Q: What does r²SCAN give for Cl<sub>6</sub>GeSr (R-3m, rhombohedral)?
A: The cell volume per atom is 28.3 Å³ per atom.

Q: What does rev-vdW-DF2 give for ScSe3 (Cmcm) (-2.4% uniaxial strain along [010])?
A: The cell volume per atom is 20.8 Å³ per atom.

Task: estimate the HSE06+D3 result for C<sub>6</sub>N<sub>4</sub> (P2<sub>1</sub>/c, monoclinic) (at 8 GPa).
Answer: cell volume per atom 11.4 Å³ per atom

Q: What does GGA-PBEsol give for In<sub>5</sub>N<sub>2</sub>Sb<sub>3</sub> (Imm2, orthorhombic)?
A: The cell volume per atom is 23.0 Å³ per atom.

Task: estimate the r²SCAN result for Pt<sub>2</sub>Ta (Fd-3m, cubic).
Answer: cell volume per atom 16.4 Å³ per atom
Experiment gives Pt2Ta (Cmcm) a volume of 15.90 Å³/atom (diffraction).

Q: What does BEEF-vdW give for C<sub>4</sub>MoTa<sub>3</sub> (R-3m, rhombohedral)?
A: The cell volume per atom is 11.0 Å³ per atom.

Task: estimate the rigid-ion Morse (force field) result for γ-Ni<sub>2</sub>O<sub>4</sub>Si (+3% biaxial strain in the (001) plane).
Answer: cell volume per atom 9.8 Å³ per atom
Experimentally, unstrained Ni2O4Si (Fd-3m) has a volume of 9.30 Å³/atom (296 K, diffraction).

Q: What does r2SCAN+D3(BJ) give for Cl<sub>2</sub>O<sub>2</sub>S (Fdd2, orthorhombic) (at 2 GPa) (remark: doubtful: it relaxed to a cell whose proportions differ from the given one's by over 8%)?
A: The cell volume per atom is 18.3 Å³ per atom.